DFT results

PBEsol predicts that brannerite-type zinc metavanadate has an average volume per atom of 10.9 A^3/atom. In experiments on ZnV2O6 (C2), the volume is 11.07 Å³/atom (diffraction). PET-MAD-S 1.6 (machine-learned potential) predicts that GaAlAs₂ (Cm, no. 8) (under biaxial strain of +1.6% in the (100) plane) has an average volume per atom of 23.5 A^3/atom. MACE-MPA-0 (machine-learned potential) gives La₂PdCoSi₄ (Amm2, no. 38) (at 16 GPa) an average volume per atom of 16.7 A^3/atom. PBE predicts that Mg3B5C (Amm2) (-2.4% biaxial strain in the (010) plane) has an average volume per atom of 8.8 A^3/atom. r²SCAN gives palladium monoselenide (P6₃/mmc, no. 194) (+2% strain applied along the [0001] axis) an average volume per atom of 18.5 A^3/atom. When unstrained PdSe (P42/mbc) is measured, the volume is 19.50 Å³/atom (153 K, diffraction). PBEsol gives HfZrCN (P4/mmm, no. 123) an average volume per atom of 12.0 A^3/atom. PET-OMat-S+D3(BJ) (machine-learned potential) gives Ga₃PAs₂ (P6₃mc, no. 186) an average volume per atom of 22.0 A^3/atom. PBEsol gives Be3In (P-6m2) an average volume per atom of 13.2 A^3/atom.